Calculated properties

Calculations on α-GeS with GGA-PBEsol yield a mean atomic volume of 19.6 Å3/atom. Experimentally, GeS (Pnma) has a volume of 20.54 Å³/atom (diffraction).

With GGA-PBEsol, we obtain for CaMgPd2 (P4/mmm) a bulk resistivity at room temperature of 6.4 μΩ·cm.